First-principles data

A neutral V-on-Al antisite in V3W2Al in P4/mmm (24-atom cell) was studied in vdW-DF3-opt1, where its density of states within about 0.4 eV of the Fermi energy equals 0.920 states/eV per atom.
Within HSEsol, a neutral Hf vacancy in Hf4Zr2CN5 in C2/m (36-atom cell) is found to have a density of states within about 0.4 eV of the Fermi energy of 0.175 states/eV per atom.
Within HSE06 hybrid DFT, a neutral Pd vacancy defect (site 4 of 4) in Pd8MgCa3 in Cm (36 atoms/cell) is found to have a density of states within about 0.4 eV of the Fermi energy of 0.355 states/eV per atom.
Within DFT (PBEsol), Ag incorporated on the Au sublattice (11-fold site) in Al2Au7Mg in Fmmm (1 of 21 replaced) is found to have a density of states within about 0.4 eV of the Fermi energy of 0.295 states/eV per atom.
Within DFT (PBEsol), a neutral Si vacancy defect (3-fold site) in Cu4Sc3Si4 in C2/m (33 atoms/cell) is found to have a density of states within about 0.4 eV of the Fermi energy of 0.368 states/eV per atom.
Ge substituting for Al in MnAl in Pm-3m (1 in 16) was studied in r2SCAN+rVV10, where its density of states within about 0.4 eV of the Fermi energy equals 0.531 states/eV per atom, its spin polarization near the Fermi level equals -39.85 %, its cell spin magnetic moment equals 51.39 μB and its largest local magnetic moment (spin contribution) equals 3.332 μB.
Within DFT (PBEsol), N incorporated on the O sublattice in CrTiSr2O6 in Fm-3m (1 of 24 replaced) is found to have a density of states within about 0.4 eV of the Fermi energy of 0.251 states/eV per atom, a spin polarization near the Fermi level of 96.72 %, a cell spin magnetic moment of 7 μB and a largest local magnetic moment (spin contribution) of 1.672 μB.
Within DFT (PBEsol), GaAl5Hf2 in C222 is found to have a density of states within about 0.4 eV of the Fermi energy of 0.341 states/eV per atom, an ω_max(Γ) of the simulation cell of 347.9 cm⁻¹ and a ΔE_mix vs. I4/mmm HfGa3 and I4/mmm HfAl3 of 3.747 meV per atom.
Within HSE06 hybrid DFT, a neutral Sr vacancy defect (11-fold site) in PdSr2Ge2 in C2/m (30 atoms/cell) is found to have a density of states within about 0.4 eV of the Fermi energy of 0.421 states/eV per atom.
Within TM, a neutral Y-on-Pd antisite defect in PdYAs2 in C2/m (32 atoms/cell) (remark: doubtful: the cells may differ in a second way, such as a distortion that only some of them made, so their differences needn't come from the stated change) is found to have a density of states within about 0.4 eV of the Fermi energy of 0.525 states/eV per atom.
Within r2SCAN+rVV10, SrMg5Y4 in P4/mmm is found to have a density of states within about 0.4 eV of the Fermi energy of 0.934 states/eV per atom.
Within HSE06 hybrid DFT, Na substituting for Y in YB6 in Pm-3m (1 in 8) is found to have a density of states within about 0.4 eV of the Fermi energy of 0.096 states/eV per atom.
gamma-TiAl in P4/mmm was studied in HSE06 hybrid DFT, where its density of states within about 0.4 eV of the Fermi energy equals 0.578 states/eV per atom.
Within DFT (PBEsol), PtBaGe3 in I4mm is found to have a density of states within about 0.4 eV of the Fermi energy of 0.333 states/eV per atom.
Within r2SCAN meta-GGA, As substituting for N in Zr6NO in R-3 (1 in 4) is found to have a density of states within about 0.4 eV of the Fermi energy of 0.612 states/eV per atom.
Within DFT (PBEsol), Ti4GeN2O in Amm2 is found to have a density of states within about 0.4 eV of the Fermi energy of 0.495 states/eV per atom.
Zn incorporated on the Fe sublattice in fct iron platinum (with 12.5% zinc) was studied in DFT (PBEsol), where its density of states within about 0.4 eV of the Fermi energy equals 0.745 states/eV per atom, its spin polarization near the Fermi level equals -40.59 %, its cell spin magnetic moment equals 23 μB and its largest local magnetic moment (spin contribution) equals 2.989 μB.
Zr2Nb2B3 in C2/m was studied in HSE06 hybrid DFT, where its density of states within about 0.4 eV of the Fermi energy equals 0.277 states/eV per atom, its G_VRH equals 112.6 GPa, its Young's modulus E in the Hill approximation equals 277.1 GPa, its ω_max(Γ) of the simulation cell equals 642.9 cm⁻¹, its Voigt-Reuss-Hill Poisson ratio ν_VRH equals 0.231 and its polycrystalline longitudinal sound velocity equals 7.066 km s⁻¹.
A neutral In-on-Te antisite defect (next to 2 Bi and 4 In) in BiIn3Te4 in I4/mmm (32 atoms/cell) was studied in DFT (PBEsol), where its density of states within about 0.4 eV of the Fermi energy equals 0.422 states/eV per atom.
Li incorporated on the Zn sublattice (site 3 of 3) in Zn6Sr5 in C2/m (1 of 18 replaced) was studied in r2SCAN+D3(BJ)-ATM, where its density of states within about 0.4 eV of the Fermi energy equals 0.797 states/eV per atom.
Within r2SCAN meta-GGA, InFe2Hf3 in P4/mmm is found to have a density of states within about 0.4 eV of the Fermi energy of 0.508 states/eV per atom.
Within vdW-DF3-opt2, a neutral Ga-on-Zr antisite defect in GaNbZr in P4/nmm (24 atoms/cell) is found to have a density of states within about 0.4 eV of the Fermi energy of 0.758 states/eV per atom.
In experiments on Pt3Fe (Pm-3m), the ordered moment is 3.3 μB (for Fe, neutron diffraction). Within DFT (PBEsol), isoferroplatinum (Pt3Fe) (remark: not the ground state) is found to have a density of states within about 0.4 eV of the Fermi energy of 1.089 states/eV per atom, a spin polarization near the Fermi level of -40.45 % and a largest local magnetic moment (spin contribution) of 3.269 μB.
Mo incorporated on the Mn sublattice in CoMn3 in P63/mmc (1 of 18 replaced) was studied in r2SCAN meta-GGA, where its density of states within about 0.4 eV of the Fermi energy equals 1.102 states/eV per atom.